Task: estimate the DFT-PBEsol result for a sheet of Ge2PtS2Te2.
Answer: ionisation energy 5.79 eV

Task: estimate the DFT-r2SCAN result for the Sn6PdPt2 (10-10) surface (space group No. 164) (film 7.9 angstroms in thickness).
Answer: E_vac − E_F 4.48 eV

Task: estimate the rev-vdW-DF2 result for substitutional bismuth on the tellurium site (Bi_Te) (site 2 of 3) in Mo3WSe5Te3 (space group No. 6) (substituted fraction x = 1/6).
Answer: computed maximum bandgap in the neighbourhood of the Fermi energy 0.618 eV and computed E_gap (HOMO-LUMO) 0.000 eV

Task: estimate the PET-OMat-S (machine-learned potential) result for Al2CoPt2Pd4 (space group No. 8).
Answer: bulk modulus 168 GPa

Q: What does DFT-PBEsol give for Sc4Au3Sn (space group R-3m)?
A: The density of states within about 0.4 eV of the Fermi energy is 0.891 states/eV per atom.

Q: What does DFT-HSE06 give for a neutral zinc-on-magnesium antisite (Zn_Mg) in ZnCd2MgS4 (space group No. 82) (supercell size: 32 atoms)?
A: The computed maximum bandgap in the neighbourhood of the Fermi energy is 2.807 eV and the computed E_gap (HOMO-LUMO) is 2.807 eV.

Task: estimate the DFT-r2SCAN result for Al2Zn2Fe3Mn (space group No. 69).
Answer: net spin moment 1.29 Bohr magnetons per atom

Task: estimate the DFT (LDA) result for a 2D sheet of SnZrHf2S8 (space group No. 12) (number of layers: 2).
Answer: computed min. direct gap 1.093 eV

Task: estimate the DFT-PBEsol result for the Zn2MgSSe2 (11-20) surface (space group No. 156) (film 6.0 angstroms in thickness).
Answer: ionisation energy 5.82 eV

Q: What does DFT-HSE06 give for the CoIr2 (001) surface (space group No. 139) (film 10.9 angstroms in thickness)?
A: The density of states within about 0.2 eV of the Fermi energy is 0.639 states/eV per atom, the spin polarization near the Fermi level is -14.02 % and the largest atomic spin magnetic moment is 2.326 μ_B.

Task: estimate the PET-MAD-S 1.6 (machine-learned potential) result for InSrP (space group No. 62).
Answer: mean atomic volume 27.5 Å³ per atom

Task: estimate the DFT-HSE06 result for Y2MgBaO5 (space group No. 71).
Answer: formation energy -3.31 eV atom⁻¹

Task: estimate the rMS-RPBEl result for a neutral selenium-site vacancy (v_Se) (site 3 of 9) in V4MoSSe9 (space group No. 160) (supercell size: 45 atoms).
Answer: density of states within about 0.4 eV of the Fermi energy 0.220 states/eV per atom, spin polarization near the Fermi level 1.31 %, total spin moment m_s of the cell 13.95 μ_B and largest atomic spin magnetic moment 1.804 μ_B

When TaFeSr2O6 (alloy, Pnma) is measured, the band gap is 2.08 eV (nanostructure, diffuse reflectance).
Task: estimate the PBEsol+DMFT result for the TaFeSr2O6 (010) surface (space group No. 14) (film 5.6 angstroms in thickness) (remark: not the ground state).
Answer: computed band-gap energy 2.69 eV

Task: estimate the WC result for the AgCs3F4 (100) surface (space group No. 71) (film 10.1 angstroms in thickness).
Answer: ionisation energy 2.85 eV

Task: estimate the DFT-r2SCAN result for MoVPt2Se8 (space group P2) (remark: doubtful).
Answer: net spin moment 0.08 Bohr magnetons per atom

Task: estimate the DFT-r2SCAN result for a neutral Ga vacancy (site 2 of 3) in InGa3As4 (space group P3m1) (32-atom cell).
Answer: average outward movement of the atoms coordinating the defect site -0.124 angstrom and largest displacement magnitude among host-lattice atoms 0.222 angstrom

Task: estimate the DFT-PBEsol result for the (110) surface of Sc2HfIn (space group P4/mmm) (9.2 Å film).
Answer: E_surf 1.33 J m⁻²

Task: estimate the vdW-DF3-opt1 result for the In3PtBa (100) surface (space group No. 129) (film 7.2 angstroms in thickness).
Answer: density of states within about 0.2 eV of the Fermi energy 0.718 states/eV per atom

Task: estimate the HSE12+SOC result for the YLa2Sb2 (101) surface (space group No. 127) (film 7.7 angstroms in thickness) (remark: doubtful: it includes the strain energy of another functional's geometry).
Answer: E_surf 1.19 J m⁻²

Q: What does MACE-MPA-0+D3(BJ) (machine-learned potential) give for the GaIrTiMg (110) surface (space group No. 216) (film 6.6 angstroms in thickness)?
A: The E_surf is 2.04 J m⁻².

Task: estimate the HISS result for the (110) surface of Ta5Mo (space group P4/mmm) (9.2 Å film) (remark: doubtful: it includes the strain energy of another functional's geometry).
Answer: E_surf 2.82 J m⁻²

Q: What does DFT-HSE06 give for IrRb2F6 (space group No. 225)?
A: The largest atomic spin magnetic moment is 0.788 μ_B.

Task: estimate the AM05 result for neutral oxygen at an interstitial site (O_i) in Pd3YSe4 (space group No. 223) (supercell size: 32 atoms) (remark: doubtful).
Answer: total spin moment m_s of the cell 0.461 μ_B and largest atomic spin magnetic moment 0.269 μ_B

Task: estimate the r²SCAN+D3(BJ) result for a 2D sheet of GaInSTe (space group No. 160) (number of layers: 3) (remark: doubtful).
Answer: ionisation energy 6.17 eV

Q: What does DFT-r2SCAN give for substitutional hafnium on the zirconium site (Hf_Zr) in Ga4V2Zr (space group No. 139) (substituted fraction x = 1/4)?
A: The unit cell dimension a is 6.426 angstrom, the c-axis length is 5.156 angstrom, the mean dopant–neighbour distance over the 4 closest atoms is 2.747 angstrom and the ΔV_atom/V_atom is -0.265 %.

Q: What does MS-B86bl give for the In2AsSb (110) surface (space group No. 122) (film 8.9 angstroms in thickness)?
A: The ionisation energy is 4.67 eV.

Q: What does TASK give for the AlInO3 (100) surface (space group No. 62) (film 10.5 angstroms in thickness)?
A: The electron affinity is 3.44 eV.

Task: estimate the DFT-HSE06 result for Zn6Ca2Si3 (space group No. 157).
Answer: density of states within about 0.4 eV of the Fermi energy 0.175 states/eV per atom

Task: estimate the DFT-HSE06 result for the (11-20) surface of TlCoBiCl6 (space group P312) (6.7 Å film).
Answer: computed band-gap energy 4.14 eV

Task: estimate the N12 result for a neutral scandium-site vacancy (V_Sc) (next to 12 Cu, 3 Pd and 1 Sc) in Cu8PdSc3 (space group No. 156) (36 atoms per supercell, pure elements as reference) (remark: doubtful: it includes the strain energy of another functional's geometry).
Answer: ΔE_f 3.30 eV

Q: What does HISS+SOC give for the ZnBaO2 (100) surface (space group No. 62) (film 6.0 angstroms in thickness)?
A: The computed band-gap energy is 3.16 eV.